CaMn4Si5O15 (P-1), (1-11)-oriented surface by r²SCAN+U -> surface energy 0.85 J/m2
K2Cu5Te5 (Cmcm) by r²SCAN+rVV10 -> formation energy -0.42 eV/atom
CaCu5-type GdCu5, (10-10)-oriented surface by r2SCAN meta-GGA -> adsorption energy of H2O by r2SCAN -0.91 eV, adsorption energy of NH3 by r2SCAN -0.95 eV, adsorption energy of H2O less that of NH3 by r2SCAN 0.035 eV
Na4WO5 (P-1), (110)-oriented surface by r2SCAN meta-GGA -> ionization potential 4.85 eV
Ta9O21(PO4) (I-4) by HSE06 hybrid DFT -> calculated band gap 4.38 eV
BeB2C2 (Pmmn) by HSEsol -> volume 7.6 Å³/atom
Ag2CuFeO4 (P2/m), (100)-oriented surface by r²SCAN+U (remark: may be polar) -> surface energy 1.49 J/m2
CoTaTe3 (P21/m) by r2SCAN meta-GGA -> volume 27.4 Å³/atom
Ba4Cu2O7 (Cmmm) by r2SCAN meta-GGA -> formation energy -2.01 eV/atom
C4N6 (Cmce) by r2SCAN meta-GGA -> volume 14.7 Å³/atom [experimental value: volume 14.21 Å³/atom (150 K, diffraction)]
Ti2AlB2 (P-6m2) by r2SCAN meta-GGA -> magnetic moment 0.00 μB/atom
beta-Bi2Ti4O11 by r²SCANh -> volume 12.1 Å³/atom [experimental value: volume 12.24 Å³/atom (diffraction)]
AgHg2GaSe4 (I-42m), (001)-oriented surface by RPBE (remark: relaxed again to a volume 10% larger than its try's) -> adsorption energy of C by RPBE 5.14 eV
Co16CuSi15 (Fm-3m), (111) surface by r2SCAN meta-GGA -> surface energy 1.76 J/m2
Sc3NiGe3 (C2/m) by r2SCAN meta-GGA -> formation energy -0.87 eV/atom
zincblende MgSe by r2SCAN meta-GGA -> formation energy -1.47 eV/atom [experimental value: MgSe (phase not stated): formation enthalpy -65.2 kcal/mol (298 K)]
LiInW2O8 (C2/c) by r2SCAN meta-GGA -> magnetic moment 0.00 μB/atom
NaAsS2 (P21/c) by HSE06 hybrid DFT -> calculated least direct gap 1.93 eV [experimental value: band gap 2.23 eV]
Al7VW12O48 (P1) by r2SCAN meta-GGA -> volume 15.5 Å³/atom
CsTmZnTe3 (Cmcm) by r²SCAN+rVV10 (remark: 4f moments left out) -> magnetic moment 0.00 μB/atom
G-phase Zr6Ni7Al16, (111)-oriented surface, slab: large by RPBE -> adsorption energy of H by RPBE -1.27 eV
CsAlO2 (Fd-3m) by DD-RSH-CAM with spin-orbit coupling -> calculated band gap 8.21 eV
Cd4MnTe4Se (I-4) by r²SCAN+rVV10 -> density 5.58 g/cm³, energy above competing phases 41 meV/atom, cohesive energy 2.71 eV/atom
K2Te2 (P63/mmc) by r2SCAN meta-GGA -> volume 42.0 Å³/atom [experimental value: volume 42.70 Å³/atom (diffraction)]
Sr4In2N (I41/amd) by r2SCAN meta-GGA -> magnetic moment 0.00 μB/atom
MgV2O4 (I41/a) by r²SCAN+U -> largest atomic moment 1.51 μB, magnetisation 0.00 T, lead of parallel spins over the best other order -24 meV per magnetic atom [experimental value: MgV2O4 (tetragonally distorted spinel, I-4m2): ordered moment 0.47 μB (for V, neutron diffraction)]
Bi3GeSe6 (Cmc21), (131)-oriented surface by r²SCAN+rVV10 -> surface energy 0.31 J/m2
ordered Zr0.75Ti0.25N (R-3m) by r2SCAN meta-GGA -> shear modulus 164 GPa, Young's modulus 408 GPa
ZrCoGa2 (I4mm) by r2SCAN meta-GGA -> density 7.94 g/cm³, energy above competing phases -11 meV/atom, cohesive energy 4.54 eV/atom, states at Fermi level 0.47 per eV per atom
In2Te5 (C2/m) by r²SCAN+rVV10 -> density 5.94 g/cm³, energy above competing phases -6 meV/atom, cohesive energy 2.85 eV/atom
CsAuSnS3 (C2/m) by r²SCAN+rVV10 -> density 4.99 g/cm³, energy above competing phases 23 meV/atom, cohesive energy 3.62 eV/atom
RbMgBO3 (P213) by r2SCAN meta-GGA -> magnetic moment 0.00 μB/atom